Computed values

- Fe3Co2Pd (space group P4/mmm): revTPSS enthalpy of formation -0.05 eV per atom
- RuNiAl2 (space group Fm-3m, #225): DFT-r2SCAN atomic volume 12.5 Å³ per atom
- CaCdGeP2 (space group P6_3mc, #186), +2% uniaxial strain along [11-20]: DFT-PBE calculated band-gap energy 0.00 eV
- TiSiC2 (space group P6_3mc, #186): DFT-PBE calculated band-gap energy 1.20 eV
- ordered PbTi0.5Zr0.5O3 (space group Fm-3m, #225): DFT-PBE c44 2.10 GPa, Poisson's ratio from the Hill-averaged bulk and shear moduli 0.440
- Ga5NP2As2 (space group R3m, #160): MACE-MPA-0 (machine-learned potential) lowest Γ-point phonon frequency excluding acoustic modes (imaginary reported as negative) 45.35 cm^-1
- B6N5As (space group P-62m): GFN1-xTB (tight binding) c13 3.52 GPa, c33 29.75 GPa, c44 4.22 GPa
- Li4CrMnO6 (space group C2/c, #15): PBE+U lattice parameter a 5.043 Å, lattice constant b 8.616 Å, unit-cell edge length c 9.698 Å, lattice angle β of the conventional cell 98.90 deg
- caesium-I: DFT-r2SCAN atomic volume 122.7 Å³ per atom [measured: volume = 110.45 Å³/atom (5 K, diffraction)]
- ordered In0.5Ga0.5P0.5Sb0.5 (space group Pm, #6), +1.5% biaxial strain in the (001) plane, other dimensions held: SevenNet-0 (machine-learned potential) energy relative to the unstrained structure 3.729 meV per atom, mean in-plane normal stress in the tension-positive convention 1.359 GPa
- InAsAlN3 (space group P2_1, #4): PET-OMat-S+D3(BJ) (machine-learned potential) lowest Γ-point phonon frequency excluding acoustic modes (imaginary reported as negative) 61.90 cm^-1
- InGa5As6 (space group P3m1, #156): MACE-MPA-0+D3(BJ) (machine-learned potential) bulk modulus K 69 GPa
- α-beryllium dichloride (space group Ibam, #72): LDA (VWN) calculated Eg^dir 6.354 eV
- WCo3PtNi3 (space group P-4m2, #115): DFT-PBEsol enthalpy of formation -0.05 eV per atom
- BiTaS2Se2 (space group P3m1, #156), at 1.5 GPa: DFT (LDA) near-Fermi-level density of states (DOS, window half-width ≈ 0.2 eV) 0.665 states/eV per atom
- NaNbSeS (space group P-6m2, #187): DFT-HSE06 (remark: doubtful: the step to a band edge, which was taken from another method's bands, may not hold here) calculated band-gap energy 1.10 eV
- Mg3Al2N4 (space group C2/c): PBE0 calculated band-gap energy 4.61 eV
- ZrSnPtSe6 (space group R3): DFT-PBE (remark: doubtful: it includes the strain energy of another functional's geometry) enthalpy of formation -0.62 eV per atom
- AuCuO (space group Cmme, #67): DFT-PBEsol (remark: doubtful) enthalpy of formation -0.16 eV per atom
- Cr3Se4 (space group C2/m, #12), spins alternating (010) planes: DFT-PBEsol net spin moment 0.00 μB/atom
- CdCoO2 (space group R-3m, #166), +3.6% biaxial strain in the (0001) plane, other dimensions held: PET-OMat-S (machine-learned potential) energy relative to the unstrained structure 27.31 meV per atom, mean in-plane normal stress in the tension-positive convention 9.743 GPa
- TiVO4 (space group I-4m2, #119), -2.4% uniaxial strain along [001]: DFT-PBE ⟨ε⊥⟩ 0.651 %
- HfTi5C3N3 (space group Cm, #8): GFN1-xTB (tight binding) isotropic shear modulus μ (Hill approximation) 119.8 GPa, E_VRH 306.1 GPa, Poisson's ratio from the Hill-averaged bulk and shear moduli 0.277, longitudinal wave speed cL in a polycrystal 7.455 km/s, polycrystalline transverse sound velocity 4.139 km/s, θD from elastic constants 641.1 K
- GeSiO4 (space group Cmmm), +0.75% uniaxial strain along [100]: DFT-PBEsol atomic volume 8.7 Å³ per atom